| Formula | Symmetry | System | Method | Remark | Result | measured |
|---|---|---|---|---|---|---|
| BeZnS2 | P63mc | - | PET-OMat-S (machine-learned potential) | - | K0 78 GPa | - |
| Al2SbP | P-4m2 | - | WC | - | ΔH_mix relative to AlP (F-43m) and AlSb (F-43m) 67.79 meV atom⁻¹ | - |
| ScAuGa | P63mc | - | PBEsol | - | C33 101.6 GPa; C44 47.87 GPa; νH 0.304; polycrystalline longitudinal sound velocity 4.191 km/s; transverse acoustic velocity vT in polycrystalline form 2.223 km/s; Debye temperature from elastic constants 283.1 K | - |
| Na4I3Br | Pm-3m | - | TPSS | - | ΔH_mix relative to NaI (Fm-3m) and NaBr (Fm-3m) 11.60 meV atom⁻¹ | - |
| CrB-type calcium monosilicide | - | at p = 8 GPa | r²SCAN | - | theoretical VBM–CBM gap 0.00 eV | - |
| TiSi2C3 | I-4m2 | - | PBEsol | - | mh* (harmonic average over directions) 0.713 mₑ; shear modulus (VRH average) 81.79 GPa; Hill Young's modulus EH 215.9 GPa; C11 407.1 GPa; C12 49.04 GPa | - |
| SrMg3O4 | Pm-3m, cubic | - | PBEsol | - | volume 11.9 A^3/atom | - |
| L12 Ag3In | - | - | LAK | - | average vF 12.23 10⁵ m/s | - |
| zinc aluminate spinel | Fd-3m, cubic | uniaxial strain ∥ [001]: +2.4% | PBEsol | - | strain energy Es 2.889 meV atom⁻¹; σ (uniaxial, tension positive) 4.346 GPa | - |
| Sr5CaN2Bi2 | I4/mmm | - | PBEsol | - | volume 26.9 A^3/atom | - |
| antifluorite dilithium telluride | - | - | PBEsol | without LO-TO splitting | highest-frequency Γ mode without LO–TO splitting 305 cm-1 | - |
| diamond (carbon) | - | at p = 9 GPa | PBEsol | - | shear modulus (VRH average) 544.0 GPa; Hill Young's modulus EH 1187 GPa; C11 1114 GPa; C12 167.8 GPa; C44 597.2 GPa | C (cubic, Fd-3m) at ambient pressure: C11 1076.4 GPa (298 K); C (diamond, Fd-3m) at ambient pressure: shear modulus 535.7 GPa (isotropic polycrystal average), Young's modulus 1000 GPa (type IIa), C12 125 GPa (single crystal, 298 K, adiabatic), C44 550 GPa |
| GaBAsSb | R3m, rhombohedral | +1.6% (0001) biaxial strain | MACE-MPA-0 (machine-learned potential) | - | lowest optical phonon frequency at Γ (imaginary shown as negative) 71.76 cm-1 | - |
| beta-trilithium antimonide | - | - | PBEsol | - | lowest optical phonon frequency at Γ (imaginary shown as negative) 179.5 cm-1 | - |
| diamond cubic Si | Fd-3m | - | HSE06 | - | theoretical VBM–CBM gap 1.17 eV | band gap 1.1 eV (diamond cubic) |
| rock-salt scandium monosulphide | Fm-3m, cubic | uniaxial strain ∥ [001]: +0.8% | PET-MAD-S 1.6 (machine-learned potential) | - | volume 17.8 A^3/atom | unstrained ScS (Fm-3m): volume 17.23 Å³/atom (diffraction) |
| gallium(III) antimonide | - | - | PBEsol | - | K0 51 GPa | bulk modulus 56.9 GPa (zincblende, elastic constants) |
| beryllium | P63/mmc, hexagonal | uniaxial strain ∥ [0001]: -2.4% | MACE-MPA-0 (machine-learned potential) | - | strain energy Es 4.684 meV atom⁻¹; σ (uniaxial, tension positive) -8.224 GPa | - |
| Ti4CN3 | P4/mmm, tetragonal | - | PBEsol | - | ΔEf -1.69 eV/atom | - |
| RbYTe2 | R-3m, rhombohedral | - | PBEsol | - | theoretical min. direct gap 1.998 eV | - |
| Sr4TeSe3 | Pm-3m, cubic | - | PBEsol | - | volume 31.5 A^3/atom | - |
| Ta3Nb | Fm-3m, cubic | - | PBEsol | - | K0 204 GPa | - |
| GaBNAs | P-6m2, hexagonal | +1% (0001) biaxial strain | PBE+D3(BJ) | - | shear modulus (VRH average) 43.65 GPa; Hill Young's modulus EH 107.5 GPa; C11 358.8 GPa; C12 114.3 GPa; C13 0.82 GPa; C33 27.67 GPa | - |
| cubic antiperovskite Ca3NSb | - | uniaxial strain ∥ [001]: -1.6% | PBEsol | doubtful: the gap is so narrow that the bands may be inverted | mh* (harmonic average over directions) 0.139 mₑ | - |